Calculated properties

PBEsol predicts that orthorhombic ZnCr3 in Cmmm, No. 65 has a transverse elastic wave velocity in the polycrystal of 3.300 km/s and a Debye temperature ΘD from the average sound velocity of 485.7 K.

In experiments on SnSe (Fm-3m) at ambient pressure, the volume is 27.27 Å³/atom (diffraction). PBEsol gives tetragonal SnSe in I4/m, No. 87 (at 3 GPa) a volume of 28.0 Å³/atom.

MACE-MPA-0 (machine-learned potential) gives trigonal Ni2Ir5Si2Ge2 in P3m1, No. 156 an elastic stiffness coefficient c11 of 300.9 GPa, an elastic stiffness coefficient c12 of 299.9 GPa, an elastic stiffness coefficient c13 of 172.7 GPa, an elastic stiffness coefficient c33 of 301.5 GPa and an elastic stiffness coefficient c44 of -8.48 GPa.

Measurements on FeBiO3 (perovskite) find a saturation moment per atom of 0.01 μB (in a saturating field, 5 K, weak ferromagnetism of canted antiferromagnet, epitaxial film, SQUID magnetometry). HSE06 gives rhombohedral FeBiO3 (under +5.4% shear between [0001] and [11-20]) a net magnetization of 0.00 μ_B/atom.

N12 gives monoclinic AlCd2AgSe4 in Cm, No. 8 (+1.5% uniaxial deformation along [100]) a calculated E_gap of 0.27 eV.

r2SCAN predicts that monoclinic Sc5SiSeS3 in Cm, No. 8 ((010)-plane biaxial strain: -1.2%) has a mean density of states in a window of roughly ±0.2 eV centred on EF of 0.419 states/eV per atom, a total energy per atom referenced to zero strain of 4.002 meV atom⁻¹ and an average in-plane stress (σxx + σyy)/2 (tensile > 0) of -2.998 GPa.

PET-OMat-S (machine-learned potential) predicts that tetragonal SnInAs in I4mm, No. 107 (remark: without LO-TO splitting) has a top zone-centre optical mode of 122 1/cm.

HSE06 predicts that SrCuCrS3 in Cmcm (spins up-up-down) has a calculated E_gap of 1.17 eV.